Crystal & Space group & Method & Result & expt. \\
\hline
Zr2CrCo3 & R-3m & r2SCAN & plasma frequency 3.27 eV; rms Fermi velocity 2.83 ×10⁵ m/s; resistivity times mean free path 13.8 ×10⁻¹⁶ Ω m²; lowest plasma frequency 3.16 eV; highest plasma frequency 3.32 eV; resistivity times mean free path along best axis 13.3 ×10⁻¹⁶ Ω m² & - \\
antimony trifluoride (SbF3) & Pnma, No. 62 & HSE06 & calculated least direct gap 6.29 eV; calculated band gap with spin-orbit coupling 6.24 eV; calculated least direct gap with spin-orbit coupling 6.24 eV & SbF3 (Ama2): optical gap 4.3 eV (UV-vis-NIR absorption edge) \\